- rutile SnO2, -1.5% uniaxial deformation along [110]: mBEEF V/N 12.0 Å³ per atom [measured: unstrained SnO2 (P42/mnm): volume 11.92 Å³/atom (diffraction)]
- HfRu2B2 [I4/mmm]: MACE-MPA-0 (machine-learned potential) V/N 12.0 Å³ per atom
- cubic InAgScY [F-43m]: DFT-PBEsol V/N 22.6 Å³ per atom
- monoclinic AlTe [C2/m]: SevenNet-l3i5 (machine-learned potential) V/N 24.9 Å³ per atom
- tetragonal CaSrSb [I4/mmm]: vdW-DF2 V/N 36.3 Å³ per atom
- In3GaAs4 [P-4m2]: hybrid DFT (HSE06) V/N 27.0 Å³ per atom
- orthorhombic Hg3STe2 [Imm2]: MS1 V/N 31.7 Å³ per atom
- tetragonal LuCaS2 [P4/mmm]: DFT (r2SCAN) V/N 20.7 Å³ per atom
- Y2S2Te [P-3m1]: PET-OMat-S (machine-learned potential) V/N 26.7 Å³ per atom
- tetragonal SiS2 [I-42d], -1.6% biaxial strain in the (110) plane: SOGGA11 V/N 26.0 Å³ per atom [measured: unstrained SiS2 (I-42d): volume 21.34 Å³/atom (diffraction)]
- tetragonal YLiTe2 [I4_1/amd]: DFT (r2SCAN) V/N 29.0 Å³ per atom
- infinite-layer CuSrO2, +3.6% uniaxial deformation along [110]: LAK V/N 13.9 Å³ per atom